According to PET-OMat-S (machine-learned potential), SnSi<sub>4</sub>Ge<sub>5</sub> (Cm) has a Debye temperature Θ<sub>D</sub> from the average sound velocity of 374.3 K.
At the DFT (PBE) level, γ′-NbCo<sub>3</sub> (-1% biaxial strain in the (001) plane) shows a calculated band gap E<sub>g</sub> of 0.00 eV.
According to PET-MAD-S 1.6 (machine-learned potential), CsCl-type CsBr (Pm-3m) (on the lattice of CsCl) (remark: without LO-TO splitting) has a maximum zone-center phonon frequency (no LO-TO splitting) of 97 1/cm. In the lab, unstrained CsBr (Pm-3m) shows a highest zone-centre phonon of 76.39 cm⁻¹ (measured phonon dispersion).
According to GLLB-SC, ZnS (P3m1) (+4.5% shear strain between [1-100] and [11-20]) has a calculated band gap E<sub>g</sub> of 3.32 eV. In experiments on unstrained ZnS (zincblende, F-43m), the band gap is 3.68 eV (300 K).
At the SevenNet-0+D3(BJ) (machine-learned potential) level, Ba<sub>2</sub>BiTaO<sub>6</sub> (R-3) shows a volume of 16.0 Å3/atom.
According to DFT (PBEsol), SnGe<sub>3</sub>Te<sub>4</sub> (Cm) (+1.2% biaxial strain in the (001) plane) has a maximum distance from Ge to its first-shell neighbors of 3.204 Å and an ε<sub>⊥</sub> (normal to the (001) plane) of -0.981 %.
At the DFT (PBE) level, Li<sub>6</sub>PAs (P-6m2) shows a calculated smallest valence-to-conduction band gap at the same k-point of 2.042 eV.
According to DFT (PBE), CaFCl (P6<sub>3</sub>/mmc) has a volume of 18.7 Å3/atom. In the lab, CaFCl (P4/nmm) shows a volume of 17.23 Å³/atom (diffraction).
At the r2SCAN+rVV10 level, AgPAsI (Pmm2) shows a density of states within about 0.2 eV of the Fermi energy of 0.351 states/eV per atom and a mean magnitude of the group velocity on the Fermi surface of 7.465 10⁵ m/s.
At the MACE-MPA-0+D3(BJ) (machine-learned potential) level, t-Se (-1.2% biaxial strain in the (0001) plane) (remark: doubtful: it relaxed to a cell whose proportions differ from the given one's by over 8%; without LO-TO splitting) shows a maximum zone-center phonon frequency (no LO-TO splitting) of 201 1/cm. In experiments on unstrained Se (trigonal, P3121), the highest zone-centre phonon is 237 cm⁻¹ (A1 Raman).
At the DFT (PBEsol) level, PdAuSn<sub>6</sub>Bi<sub>2</sub> (C2) (on the lattice of NiAuSn6Bi2) shows a density of states within about 0.2 eV of the Fermi energy of 0.432 states/eV per atom.
At the DFT (PBE) level, a 2D form of Mo2ReS5Se (uniaxial Δa/a_0 = -1%, with a the shortest lattice vector) (remark: doubtful) shows a WF of 4.50 eV.
According to DFT (r2SCAN), ZnHgSe<sub>2</sub> (P-4m2) has a conduction-band effective mass of 0.05 m_0.
According to DFT (r2SCAN), hexagonal diamond Si (+2.4% biaxial strain in the (0001) plane) (remark: without LO-TO splitting) has a maximum zone-center phonon frequency (no LO-TO splitting) of 503 1/cm. In the lab, unstrained Si (4-layer polytype, P63/mmc) shows a highest zone-centre phonon of 516 cm⁻¹ (powder, Raman at room temperature).
According to DFT (PBE), La2Ni5Cu5 (Amm2) (-3% biaxial strain in the (001) plane) has an a-axis length of 7.881 Å, a b lattice parameter of 4.931 Å, a cell parameter along the c axis of 9.031 Å, a calculated density of 8.413 g/cm3, a ⟨d<sub>NN</sub>⟩ of 2.517 Å and a d<sub>min</sub>(Ni–first shell) of 2.438 Å.
According to MEAM (force field), CoPd (R-3m) (+1% uniaxial strain along [0001]) has a volume of 13.2 Å3/atom.
According to DFT (r2SCAN), SrPd<sub>2</sub>As<sub>2</sub> (I4/mmm) has a volume of 19.9 Å3/atom.
According to DFT (PBEsol), SnZrS<sub>3</sub> (R3m) has a volume of 25.5 Å3/atom. As measured, SnZrS3 (Pnma) has a volume of 23.63 Å³/atom (295 K, diffraction).
At the DFT (PBEsol) level, HgZn3S4 (Pm) (at 4.5 GPa) (remark: without LO-TO splitting) shows a maximum zone-center phonon frequency (no LO-TO splitting) of 368 1/cm.
At the optB86b-vdW level, BaSrTi<sub>2</sub>O<sub>6</sub> (Cm) (+4.5% shear strain between [100] and [010]) shows a directionally averaged hole effective mass (harmonic mean) of 1.244 m_0.
According to DFT (PBE), Pb<sub>4</sub>MnS<sub>2</sub>Te<sub>3</sub> (C2/m) (+2% biaxial strain in the (001) plane) has a net magnetization of 0.50 Bohr magnetons per atom.
At the DFT (PBEsol) level, SrRuO3 (I4/mcm) shows a density of states within about 0.2 eV of the Fermi energy of 0.506 states/eV per atom, a spin polarization near E<sub>F</sub> of -25.06 % and a maximum local spin moment of 1.248 μB. In experiments on SrRuO3 (Pnma), the ordered moment is 1.4 μB (for Ru, neutron powder diffraction).
According to MACE-MPA-0 (machine-learned potential), MnZnS<sub>2</sub> (Cm) has a formation energy of -0.68 eV atom⁻¹.
According to HSEsol, a 2D slab of InSbSe<sub>3</sub> (on the lattice of BiSbSe3) has a calculated band gap E<sub>g</sub> of 1.09 eV.